Simulation summary

LaNO2Zr (#24)
functional: DFT (PBEsol)
calculated band-gap energy: 2.20 eV
experimental value: LaNO2Zr (Pnma): band gap 2.8 eV

CoMn2Ni3 (#10), same cell size and shape as CoNi3Al2
functional: r2SCAN meta-GGA
calculated band-gap energy: 0.00 eV